DFT results

Heusler VNi2Sn by PBE (remark: not the ground state) → net magnetic moment μ 0.19 μB/atom
α-zirconium monosilicide (space group Pnma), -1.5% biaxial strain in the (001) plane by PET-OMat-S (machine-learned potential) → average volume per atom 17.3 Å³/atom [expt.: unstrained ZrSi (Pnma): volume = 17.41 Å³/atom (diffraction)]
Mg5ZnO6 (space group P31m), +1% biaxial strain in the (10-10) plane by PET-MAD-S 1.6 (machine-learned potential) → strain energy Es 1.280 meV atom⁻¹, average of the two in-plane principal stresses (tension taken as positive) 1.761 GPa
W2MoSi6 (space group C222) by PBEsol → unit-cell edge length a 4.580 Å, lattice constant b 7.941 Å, unit-cell parameter c 6.597 Å, density ρ 8.751 g cm⁻³, mean nearest-neighbour (NN) spacing 2.558 Å, shortest Si–neighbor distance in the first coordination shell 2.551 Å
AgCuO (space group Cmcm) by PBEsol (remark: doubtful) → unit-cell parameter c 5.797 Å
tetragonal zirconium oxide sulfide, +1% biaxial strain in the (001) plane by LDA (remark: without LO-TO splitting) → highest optical phonon frequency at Γ 566 cm-1
MnNbC2 (space group Amm2) by PET-OMat-S (machine-learned potential) → average volume per atom 9.6 Å³/atom
SnSrTi2O6 (space group Fm-3m) by SevenNet-0 (machine-learned potential) → compression modulus 168 GPa